Formula  Symmetry  Case  Theory  Result  observed
SnSrCs2GeS4  Cm  -  SevenNet-0 (machine-learned potential)  ΔH_f -1.1 eV atom⁻¹  -
Zn3NaAgO4  Cm  -  DFT-LDA  density of electronic states g(E) within roughly 0.2 eV on either side of the Fermi level 0.065 states/eV per atom  -
NbTaZnSb3  I212121  -  PET-OMat-S (machine-learned potential)  average volume per atom 20 Å^3/atom  -
Pt4MnY2As3  P-4m2  -  DFT (PBEsol)  calculated density 11.38 g/cm³; ⟨d_NN⟩ 2.580 Å; unit cell dimension a 4.079 Å; lattice parameter c 10.86 Å; average distance from the Pt site to the atoms in its nearest-neighbour shell 2.528 Å  -
ZnSe  R3m  -  Stillinger-Weber (force field)  average volume per atom 23 Å^3/atom  ZnSe (F-43m): volume = 22.76 Å³/atom (diffraction)
Ni4PdPtFe2  P4/mmm  -  DFT (r2SCAN)  average volume per atom 12 Å^3/atom  -
ZnSnBeSe3  P3m1  -  hybrid DFT (HSE06)  computed minimum direct band gap 2.218 eV  -
K3RbPbP2  R3m  -  DFT (r2SCAN)  computed E_g 0.0 eV  -
GaNiSc  P-62m  -1.5% uniaxial strain along [1-100]  PET-OMat-S (machine-learned potential)  average volume per atom 16 Å^3/atom  -
Pt3CuRh  I4mm  -  PET-OMat-S (machine-learned potential)  ΔH_f 0.0 eV atom⁻¹  -
Ni2Cu2TeO6  C2/m  -  vdW-DF-cx+U  computed E_g 0.0 eV  -
SnGe5  P21/m  -  MACE-MPA-0 (machine-learned potential)  ΔH_f 0.0 eV atom⁻¹  -